Calculated properties

* MgZnO2(11-20) slab in R3m, No. 160, slab thickness = 8.1 Å: r²SCAN+rVV10 surface formation energy 1.49 J/m^2
* Ga2AsP in P-4m2, No. 115: HSE06@PBE calculated maximum bandgap in the neighbourhood of the Fermi energy 1.581 eV, calculated energy of the lowest unoccupied state relative to the highest occupied state 1.581 eV [experiment: Ga2AsP (alloy, F-43m): band gap = 2.0 eV (300 K)]
* Li2ScBiS4 in C2/m, No. 12: PBE lowest zone-centre optic mode frequency (negative when imaginary) 73.35 1/cm
* MgSn2O3 in P21/m, No. 11: PET-OMat-S+D3(BJ) (machine-learned potential) atomic volume 14.8 Å3/atom
* BaAgCuO2 in C2/c, No. 15: MACE-MPA-0 (machine-learned potential) formation enthalpy -1.34 eV atom⁻¹
* ZrSnTe4 in P2/m, No. 10: rev-vdW-DF2 calculated band-gap energy 0.00 eV
* Na6AuAgO4 in Cmmm, No. 65: PBE atomic volume 18.6 Å3/atom
* HfZrS2Te2 in Pm, No. 6, sheet, 1-layer: optB88-vdW (remark: doubtful) work function φ 5.09 eV
* Cu in Fm-3m, (111) surface, 10.5 Å film: rSCAN surface formation energy 1.54 J/m^2 [experiment: Cu (Fm-3m): mean surface energy = 1.67 J/m² (near melting point)]
* Au4Ag(10-11) slab in R-3m, No. 166, slab thickness = 7.4 Å: EAM (force field) surface formation energy 1.09 J/m^2
* Ga3SbAs2 in P3m1, No. 156, lead replacing gallium (PbGa) (next to 3 As and 1 Sb), dopant: Pb, 8.33%: HSEsol calculated energy of the lowest unoccupied state relative to the highest occupied state 0.000 eV
* SnGeSi4 in P-1, No. 2: PBEsol lattice constant a 6.905 Å, length of lattice vector b 6.911 Å, lattice constant c 6.920 Å, theoretical density 3.736 g/cc, mean NN distance 2.392 Å, average bond length from Sn to its 4 closest atoms 2.591 Å
* ZrPtSi2 in Pmma, neutral Zr-on-Pt antisite, 32-atom cell: PBE density of states within about 0.4 eV of the Fermi energy 0.475 states/eV per atom
* TlInBi2(100) slab in Pmma, No. 51, slab thickness = 7.2 Å: revPBE calculated band-gap energy 0.00 eV
* CeSiO4 in I41/amd, No. 141: PBE average electronic part of the relative permittivity 6.026
* TiTaSi4(100) slab in Pmma, No. 51, slab thickness = 3.6 Å: LDA mean NN distance 2.442 Å, slab thickness between the outermost nuclei 2.236 Å, smallest interatomic separation 2.343 Å
* hexagonal WO3 in P6/mmm, No. 191: PBE lattice constant a 7.442 Å, lattice constant c 3.826 Å, theoretical density 6.293 g/cc, mean NN distance 1.915 Å, average bond length from W to its 6 closest atoms 1.915 Å [experiment: a = 7.298, c = 3.899 Å (diffraction); WO3 (P21/c): density = 7.16 g/cm³ (crystalline, approximate)]
* Hf2TiVN4 in Cmmm, No. 65, zirconium replacing hafnium (Zr_Hf), dopant: Zr, 25%: r²SCAN+rVV10 (remark: doubtful) density of states within about 0.4 eV of the Fermi energy 0.312 states/eV per atom, spin polarization P close to the Fermi level -26.21 %, net μ_spin per cell 2.946 Bohr magnetons, maximum local spin moment 2.066 Bohr magnetons
* TaWN2 in P3m1, No. 156, neutral vacancy on the nitrogen sublattice (VN) (next to 4 W), 32-atom supercell at +0.8% equibiaxial strain parallel to (0001), pure elements as reservoirs: PW91 (remark: doubtful: it includes the strain energy of another functional's geometry) formation enthalpy 0.97 eV
* PbSb2O6 in P-31m, (11-20) surface, 10.8 Å film: HSE06 calculated band-gap energy 3.53 eV [experiment: bulk PbSb2O6 (P-31m): band gap = 3.54 eV (powder, UV-vis diffuse reflectance)]
* Al2O3, (0001) film, with a thickness of about 9 Å: optB88-vdW conduction band minimum below the vacuum level 1.93 eV
* ilmenite-type ZnGeO3 in R-3, No. 148, neutral interstitial fluorine (F_i), 40-atom host supercell: PBE net μ_spin per cell 1 Bohr magnetons, maximum local spin moment 0.254 Bohr magnetons
* K4SrSe2F2 in P4/mmm, No. 123, antimony replacing selenium (SbSe) (4-fold site), dopant: Sb, 12.5%: PBE+D3(BJ) net μ_spin per cell 1.001 Bohr magnetons
* SnSi4C5 in R3m, neutral Si vacancy (site 4 of 4), 40-atom cell, from the pure elements: LDA (remark: doubtful: it includes the strain energy of another functional's geometry) formation enthalpy 7.29 eV
* Ta3Ge4Si2(001) slab in C222, No. 21, slab thickness = 13.4 Å: PBEsol density of states within about 0.2 eV of the Fermi energy 0.659 states/eV per atom
* Hf3SnSe2S6, neutral vacancy on the sulfur sublattice (VS) (next to 2 Hf and 1 Sn) in a sheet, 36-atom host supercell: r2SCAN (remark: doubtful) conduction band minimum below the vacuum level 5.33 eV
* AlCu(101) slab in P4/mmm, No. 123, slab thickness = 10.7 Å: r2SCAN work function φ 4.53 eV
* BaMg4Y in P-6m2, No. 187: PBEsol density of states within about 0.4 eV of the Fermi energy 0.939 states/eV per atom
* wurtzite InAs(11-20) slab in P63mc, No. 186, slab thickness = 6.4 Å: PBE (remark: doubtful: it includes the strain energy of another functional's geometry) surface formation energy 0.41 J/m^2 [experiment: InAs (F-43m): surface energy = 0.43 J/m² (single crystal, (110) face, indentation)]
* RuCoAl2 in P4/mmm, (110) surface, 4.1 Å film: LDA density of states within about 0.2 eV of the Fermi energy 1.479 states/eV per atom
* In2Si2O7 in C2/m, (110) surface, 15.7 Å film: HSE06@PBE calculated band-gap energy 3.90 eV
* ilmenite CdSnO3(11-20) slab in R-3, No. 148, slab thickness = 5.5 Å: AM05 VBM depth below vacuum 6.58 eV